First-principles data

raspite (lead(II) tungstate)
functional: DFT (r2SCAN)
field gradient Vzz (Pb): -15.1 ×10²¹ V/m²
field gradient's asymmetry (Pb): 0.57
field gradient Vzz (W): -19.1 ×10²¹ V/m²
field gradient's asymmetry (W): 0.72

strontium tungsten oxide (SrWO4) in P2_1/c
functional: DFT (r2SCAN)
field gradient Vzz (Sr): 7.61 ×10²¹ V/m²
field gradient's asymmetry (Sr): 0.23
quadrupole coupling size (Sr): 56.1 MHz
highest NQR line (Sr): 9.32 MHz
field gradient Vzz (W): -19.1 ×10²¹ V/m²
field gradient's asymmetry (W): 0.85
experiment: SrWO4 (I41/a): quadrupole coupling 22.4 MHz (for Sr, for ⁸⁷Sr, by nuclear magnetic resonance, on a powder)